Simulation summary

| compound | symmetry | system | functional | remark | result | experimental value |
|---|---|---|---|---|---|---|
| Ga5Al2P3Sb4 | #160 | (0001)-plane biaxial strain: +2% | GGA-PBEsol | - | strain-induced change in total energy 7.830 meV atom⁻¹; avg. in-plane stress (+ = tension) 2.521 GPa | - |
| BaCa3Ge4O12 | #6 | (100)-plane biaxial strain: -2.4% | GGA-PBEsol | - | lattice constant a 5.442 angstrom; cell length b 7.369 angstrom; length of lattice vector c 5.234 angstrom; theoretical density 5.856 g/cc; average nearest-neighbor distance 1.988 angstrom; shortest Ca–neighbor distance in the first coordination shell 2.339 angstrom | - |
| La2YCu3O6 | #12 | (001)-plane biaxial strain: +1.5% | GGA-PBEsol | - | lattice constant a 15.82 angstrom; cell length b 3.767 angstrom; length of lattice vector c 6.918 angstrom; theoretical density 5.330 g/cc; average nearest-neighbor distance 1.940 angstrom; shortest O–neighbor distance in the first coordination shell 1.797 angstrom | - |
| SrAg2S2 | #141 | ε_[100] = +0.75%, uniaxial | r²SCAN | - | CBM effective mass 0.28 m0 | - |
| MgCdSn2O4 | #25 | - | r2SCAN+rVV10 | - | calculated minimum direct energy gap 0.575 eV | - |
| Y2TiIrSi2 | #115 | - | WC | - | calculated band gap 0.00 eV | - |
| Al3Se2S | #15 | - | GGA-PBEsol | - | density of electronic states g(E) within roughly 0.4 eV on either side of the Fermi level 0.399 states/eV per atom; relative energy vs. Immm ordering 0.983 meV atom⁻¹ | - |
| Ta2Re2S7Te | P3m1 | - | r2SCAN+D3(BJ) | - | density of electronic states g(E) within roughly 0.4 eV on either side of the Fermi level 0.633 states/eV per atom | - |
| Co4ZnIn3 | #123 | - | PET-OMat-S (machine-learned potential) | - | enthalpy of formation 0.11 eV atom⁻¹ | - |
| AgCuHgSnS4 | #82 | - | PET-OMAD-S (machine-learned potential) | - | average volume per atom 22.3 Å³/atom | - |
| Ga5Sb3Se3 | #25 | - | HSE | - | calculated minimum direct energy gap 0.810 eV | - |
| ScMn3S4 | #166 | - | r²SCAN | - | density of electronic states g(E) within roughly 0.4 eV on either side of the Fermi level 0.346 states/eV per atom; maximum local spin moment 4.177 Bohr magnetons | - |
| MgGeF6 | P-31c | - | BEEF-vdW | - | calculated band gap 6.19 eV | - |
| MgIrSn2 | Cmcm | +3% uniaxial strain along [001], other dimensions held | GGA-PBEsol | - | calculated band gap 0.00 eV | - |
| PtVGeSi | P4mm | - | TM | - | density of electronic states g(E) within roughly 0.2 eV on either side of the Fermi level 0.643 states/eV per atom | - |
| Cu4In3Sn3Sb2 | #160 | - | HSE03 | - | density of electronic states g(E) within roughly 0.4 eV on either side of the Fermi level 0.340 states/eV per atom | - |
| C4Te6 | #14 | - | r2SCAN0 | - | calculated band gap 1.60 eV | - |
| MnCu2Ga | #216 | - | r²SCAN | - | density of electronic states g(E) within roughly 0.2 eV on either side of the Fermi level 0.317 states/eV per atom; average band velocity magnitude at EF 8.059 10⁵ m/s; spin polarization P close to the Fermi level -10.74 %; maximum local spin moment 3.730 Bohr magnetons; energy difference ΔE with respect to the Fm-3m phase 36.28 meV atom⁻¹ | - |
| BaCaNH | #186 | - | GGA-PBEsol | - | average volume per atom 18.7 Å³/atom | - |
| Cu2ZnSi2 | C2/m | -1% biaxial strain in the (001) plane | r²SCAN | - | average volume per atom 14.4 Å³/atom | - |
| Ta4Ga3Al | Pmm2 | +1% uniaxial strain along [001] | HISS+SOC | - | density of electronic states g(E) within roughly 0.2 eV on either side of the Fermi level 0.152 states/eV per atom; strain-induced change in total energy 1.311 meV atom⁻¹; σ (uniaxial, tension positive) 2.347 GPa | - |
| Fe2Pd3Pt2Ni | Pmm2 | - | EAM (force field) | - | average volume per atom 13.5 Å³/atom | - |
| AgW3 | Fm-3m | on the lattice of FeW3 | PET-OMat-S (machine-learned potential) | without LO-TO splitting | highest-frequency Γ mode without LO–TO splitting 220 cm-1 | - |
| Th3P4-type U3Sb4 | - | (111)-plane biaxial strain: +1.6% | PET-OMat-S+D3(BJ) (machine-learned potential) | - | average volume per atom 26.1 Å³/atom | unstrained U3Sb4 (I-43d): volume 26.87 Å³/atom (diffraction) |
| Sc4RuCo | #97 | at p = 4 GPa | HSE | - | compression modulus 112 GPa | - |
| moganite (SiO2) | C2/c | -0.8% biaxial strain in the (010) plane | GGA-PBEsol | - | average volume per atom 12.8 Å³/atom | unstrained SiO2 (C2/c): volume 12.67 Å³/atom (298 K, diffraction) |
| CsRbMgI4 | #107 | - | HSE | - | calculated band gap 3.58 eV | - |
| Ca3Cd2AsP3 | #8 | - | r²SCAN | - | enthalpy of formation -0.92 eV atom⁻¹ | - |
| MnRh4CuGa2 | #123 | - | PET-OMat-S (machine-learned potential) | - | elastic modulus C44 108.4 GPa; Poisson's ratio (Voigt–Reuss–Hill average) 0.322; longitudinal sound speed in the polycrystalline material 5.316 km s⁻¹; isotropic aggregate VS 2.723 km s⁻¹; Debye temperature from elastic wave velocities 380.4 K | - |
| Y2Pt10Al3Ga | Amm2 | - | GGA-PBEsol | - | density of electronic states g(E) within roughly 0.4 eV on either side of the Fermi level 0.238 states/eV per atom | - |
| Sn | Fm-3m | - | DFT-LDA | doubtful: the k-mesh, or the interpolation on it, may be too coarse | energy difference ΔE with respect to the I4/mmm phase 16.76 meV atom⁻¹ | - |
| Pb2B2SiO7 | P-421m | - | GGA-PBEsol | - | reciprocal of the direction-averaged inverse hole effective mass 1.857 m0 | - |